- NaSr2CBr (P4mm, #99), uniaxial [100] strain of -0.75%: PBE electronic density of states near the Fermi level (within about 0.2 eV) 0.312 states/eV per atom, E_strained − E_unstrained 0.075 meV per atom, uniaxial tensile stress (negative in compression) -0.085 GPa
- zinc-blende SnGe: PBE bulk modulus B 46 GPa
- AuBNBr (P3m1, #156): rev-vdW-DF2 mean atomic volume 16.3 Å³/atom
- Pb3SSeTe (Imm2, #44): PBEsol formation energy -0.47 eV atom⁻¹
- WMoO4 (Cm, #8), P = 1.5 GPa: r²SCAN calculated Eg 0.90 eV
- Pb4TeSe3 (Pm-3m, #221): PET-MAD-S 1.6 (machine-learned potential) (remark: without LO-TO splitting) highest Γ-point phonon frequency 83 cm-1
- Ge2Sb2Se2Te3 (Cm, #8): PBEsol formation energy -0.10 eV atom⁻¹
- Zn4S3O (P3m1, #156), +1% (0001) biaxial strain: HSE06 calculated direct gap Eg,dir 2.133 eV
- ZrGeSi2O8 (C2): MACE-MPA-0 (machine-learned potential) bulk modulus B 15 GPa
- InGaN2 (Pmn2_1, #31): PBEsol0 calculated Eg 2.03 eV [measured: In0.5Ga0.5N (alloy, wurtzite, P63mc): band gap 1.75 eV (film, 295 K, optical absorption)]
- InGa2AlO6 (R3, #146): LDA calculated direct gap Eg,dir 2.846 eV
- Mo2Re2S5Se3 (Cm), +1.2% biaxial strain in the (100) plane: PBE+D3(BJ) electronic density of states near the Fermi level (within about 0.4 eV) 0.459 states/eV per atom, E_strained − E_unstrained 2.763 meV per atom, direction-averaged in-plane stress σip (positive for tension) 1.998 GPa
- Ti2S3Te (P3m1, #156): PBE+D3(BJ) mean atomic volume 20.0 Å³/atom
- MoGeSi (Pmc2_1, #26): PET-OMAD-S (machine-learned potential) Hill shear modulus 120.9 GPa, VRH Young's modulus 296.2 GPa
- MnFe2 (Cmmm, #65), +1% (001) biaxial strain: PBE longest Mn–neighbour distance in the first coordination sphere 2.872 Å, εzz (z normal to the (001) plane) -0.713 %
- Li2Ni3O3F2 (I4/mmm): PBE+U formation energy -1.99 eV atom⁻¹
- InSc3SeTe5, 2D form, in the unit cell of BiSc3SeTe5: PBEsol (remark: doubtful) E_vac − EF 5.10 eV
- NaLiFe2F6 (Amm2), -1% uniaxial strain along [001]: PET-OMat-S (machine-learned potential) (remark: doubtful: it relaxed to a cell whose proportions differ from the given one's by over 8%) mean atomic volume 11.7 Å³/atom
- AuCoAs2 (P-3m1), -1.5% biaxial strain in the (10-10) plane: PBE mean atomic volume 16.9 Å³/atom
- TaNbAsP (Imm2, #44): rev-vdW-DF2 mean atomic volume 16.8 Å³/atom
- Ta6BSi2 (P-62m): PW91 electronic density of states near the Fermi level (within about 0.2 eV) 1.004 states/eV per atom
- Sr2In2AlPb (P3m1, #156), +3.6% axial strain along [1-100] at fixed cross-section: r²SCAN electronic density of states near the Fermi level (within about 0.2 eV) 0.527 states/eV per atom
- yttrium (P6_3/mmc, #194), P = 6 GPa: MEAM (force field) mean atomic volume 29.8 Å³/atom
- cupric oxide (Fm-3m, #225): r²SCAN electronic density of states near the Fermi level (within about 0.2 eV) 0.720 states/eV per atom, mean magnitude of the group velocity on the Fermi surface 4.694 10⁵ m/s, total-energy difference E − E_P42/mmc 131.1 meV per atom
- MnFe3Ni4 (P2/m, #10), -0.75% (001) biaxial strain: AM05 electronic density of states near the Fermi level (within about 0.2 eV) 0.966 states/eV per atom, spin polarization near the Fermi level 20.09 %, maximum site-projected spin moment 2.439 Bohr magnetons
- ScYO3 (P3m1): PBE calculated direct gap Eg,dir 4.197 eV
- hexagonal boron nitride, uniaxial [11-20] strain of +3%: rev-vdW-DF2 lattice parameter c 6.561 Å, density 2.249 g/cm³, average nearest-neighbour interatomic distance 1.450 Å, distance from nitrogen to the closest atom in its first coordination shell 1.450 Å, longest N–neighbour distance in the first coordination sphere 1.475 Å, average strain perpendicular to the loading direction -0.206 % [measured: unstrained BN (h-BN, P63/mmc): density 2.27 g/cm³; unstrained BN (hexagonal, P63/mmc): a = 2.5, c = 6.65 Å]
- Pb2Au3Sb3O8 (R32, #155): WC (remark: doubtful: it includes the strain energy of another functional's geometry) formation energy -0.57 eV atom⁻¹
- TiTa (P4/mmm, #123): LDA electronic density of states near the Fermi level (within about 0.2 eV) 1.605 states/eV per atom
- SrCaTa2O6 (Imm2, #44): LAK electronic density of states near the Fermi level (within about 0.2 eV) 0.279 states/eV per atom
- PdCr2RuP4 (P-3m1, #164): PBE formation energy -0.40 eV atom⁻¹
- NbAs2 (C2/m), +1.5% shear strain between [010] and [100]: LDA (remark: doubtful) electronic density of states near the Fermi level (within about 0.2 eV) 0.100 states/eV per atom